DFT results

With r²SCAN, we obtain for In5GaP6 (space group P31m, No. 157) a calculated direct gap E_g,dir of 1.026 eV.
Calculations on Ag11CuSn4 (space group Pmm2, No. 25) (-2.4% biaxial strain in the (001) plane) with GGA-PBE yield an atomic volume of 18.7 Å3/atom.
Calculations on Hf4Zr2C3N3 (space group Cm, No. 8) (+2.4% biaxial strain in the (010) plane) with GGA-PBE yield a unit-cell parameter a of 17.38 Å, a lattice parameter b of 3.231 Å, a length of lattice vector c of 5.800 Å, a ρ_calc of 10.54 g cm⁻³, a mean distance to the closest neighbouring atom of 2.295 Å and a shortest Zr–neighbor distance in the first coordination shell of 2.304 Å.
Calculations on ordered Ta0.5Nb0.5As (space group Imm2, No. 44) (+2.4% biaxial strain in the (100) plane) with MACE-MPA-0+D3(BJ) (machine-learned potential) yield a strain energy E_s of 19.07 meV atom⁻¹ and an average in-plane normal stress (+ tensile, − compressive) of 7.222 GPa.
With r²SCAN, we obtain for ZrTa3Nb4N8 (space group P3m1) (-0.5% biaxial strain in the (0001) plane) a unit-cell parameter a of 2.969 Å, a length of lattice vector c of 22.45 Å, a ρ_calc of 10.82 g cm⁻³, a mean distance to the closest neighbouring atom of 2.203 Å, a shortest Nb–neighbor distance in the first coordination shell of 2.172 Å and a maximum first-shell bond length around niobium of 2.227 Å.
With GGA-PBEsol, we obtain for Cd3MgZn2O6 (space group P31m) (+1% uniaxial strain along [11-20]) an atomic volume of 13.9 Å3/atom.
Calculations on TiMoB3 (space group Cmcm) with optB88-vdW (remark: doubtful: it includes the strain energy of another functional's geometry) yield an E_form of -0.60 eV/atom.
Calculations on CaMn2PAs (space group P3m1) with r²SCAN+rVV10 yield a highest spin magnetic moment among all atomic sites of 4.063 μB.
With GGA-PBEsol, we obtain for FeCoNi2B4 (space group Pmm2, No. 25) (remark: doubtful: it includes the strain energy of another functional's geometry) an E_form of -0.36 eV/atom.
Calculations on Ba2SrTi3O9 (space group Amm2, No. 38) with rigid-ion Morse (force field) (remark: doubtful) yield an atomic volume of 12.6 Å3/atom.
With GGA-PBEsol, we obtain for MnP4 (space group I4/mmm, No. 139) (started as I4/mmm) (remark: not the ground state) an atomic volume of 14.2 Å3/atom. As measured, MnP4 (P-1) has a volume of 14.61 Å³/atom (diffraction).
With r²SCAN, we obtain for Cu2InAlO4 (space group P-3m1, No. 164) a lowest zone-centre optic mode frequency (negative when imaginary) of 52.73 1/cm.
Calculations on MgCdZn2O4 (space group Amm2, No. 38) (+1.2% biaxial strain in the (001) plane) with PBEsol+D3 yield a calculated electronic band gap of 0.76 eV.
With GGA-PBE, we obtain for Ba2BiNbO6 (space group Pmm2, No. 25) (remark: doubtful: it includes the strain energy of another functional's geometry) an E_form of -2.33 eV/atom.
With HSE06@PBE, we obtain for Na4SnO4 (space group P-1) a calculated direct gap E_g,dir of 3.675 eV.
Calculations on HfGe2Si3N8 (space group Pm, No. 6) (-0.8% biaxial strain in the (100) plane) with r²SCAN (remark: doubtful) yield a hole effective mass m_h* harmonically averaged over directions of 1.366 m_0.
Calculations on W4Se5Te3 (space group P3m1) with LDA (remark: doubtful: it includes the strain energy of another functional's geometry) yield an E_form of -0.39 eV/atom.
Calculations on MnFe3Ge8 (space group C222, No. 21) with GGA-PBEsol yield a magnetic moment per atom of 0.35 μ_B/atom.
With PET-OMat-S (machine-learned potential), we obtain for Ca2ScMnBi4 (space group P-4m2, No. 115) an atomic volume of 29.1 Å3/atom.
With GGA-PBE, we obtain for LiRuCd2 (space group Fm-3m, No. 225) (remark: without LO-TO splitting) a highest optical phonon frequency at Γ of 317 1/cm.
With r²SCAN, we obtain for HfVN2 (space group P4/mmm, No. 123) (remark: not the ground state) an electronic density of states near the Fermi level (within about 0.2 eV) of 0.341 states/eV per atom, an average electron speed at the Fermi level of 4.714 10⁵ m/s, a spin polarization near the Fermi level of 44.79 % and a highest spin magnetic moment among all atomic sites of 1.877 μB.
With r²SCAN, we obtain for InAlB2N4 (space group Pm, No. 6) (+3% biaxial strain in the (010) plane) a unit-cell parameter a of 5.135 Å, a lattice parameter b of 2.734 Å, a length of lattice vector c of 6.302 Å, a ρ_calc of 4.215 g cm⁻³, a mean distance to the closest neighbouring atom of 1.638 Å and a shortest B–neighbor distance in the first coordination shell of 1.482 Å.
Calculations on O3-NiO2 (-1.2% biaxial strain in the (0001) plane) with PBE+D3(BJ) yield a strain along the (0001) plane normal of 0.682 %.
With GGA-PBE, we obtain for LaAsTe3 (space group P21/m, No. 11) (+3% uniaxial strain along [100]) a unit-cell parameter a of 6.217 Å, a lattice parameter b of 7.281 Å, a length of lattice vector c of 7.235 Å, a ρ_calc of 6.231 g cm⁻³, a mean distance to the closest neighbouring atom of 2.777 Å and a shortest As–neighbor distance in the first coordination shell of 2.644 Å.